DFT results

Within PBEsol, Rh$_{6}$Cu$_{3}$AlIn$_{2}$ (#12) is found to have a mean distance from the Rh site to its 12 nearest neighbours of 2.742 Å. ordered ZrSSe$_{0.5}$Te$_{0.5}$ (#6) was studied in HSE12s, where its theoretical smallest direct gap equals 0.749 eV. Within r2SCAN, ordered Cd$_{0.5}$Hg$_{0.5}$S (#33) (-1.5% biaxial strain parallel to (001)) is found to have a mean electron mass of 0.09 electron masses. TaCo$_{2}$ (#227) was studied in r2SCAN (remark: doubtful; without LO-TO splitting), where its top optical phonon equals 379 cm⁻¹. MgAgP (#129) was studied in PET-OMat-S (machine-learned potential), where its shear modulus (Hill average) equals 33.46 GPa, its Young's modulus (Hill average) equals 87.80 GPa, its elastic constant C11 equals 137.5 GPa, its elastic constant C12 equals 29.32 GPa, its elastic constant C13 equals 61.41 GPa and its elastic constant C33 equals 123.8 GPa. Cs2NiRhS4 (P2/c) (-3% uniaxial strain along [010], other dimensions held) was studied in r2SCAN, where its mean distance to the nearest neighbour equals 2.618 Å, its shortest distance from Cs to its first shell of neighbours equals 3.322 Å and its longest distance from Cs to its first shell of neighbours equals 3.683 Å. C6H4BrNO3 (P21/c) (at 3 GPa) was studied in rVV10, where its volume equals 10.2 Å³ per atom. In the lab, C6H4BrNO3 (P21/c) at ambient pressure shows a volume of 12.58 Å³/atom (293 K, diffraction). C$_{10}$H$_{4}$N$_{2}$S$_{2}$ (#2) (at 4 gigapascals) was studied in rVV10 (remark: without LO-TO splitting), where its top optical phonon equals 3169 cm⁻¹.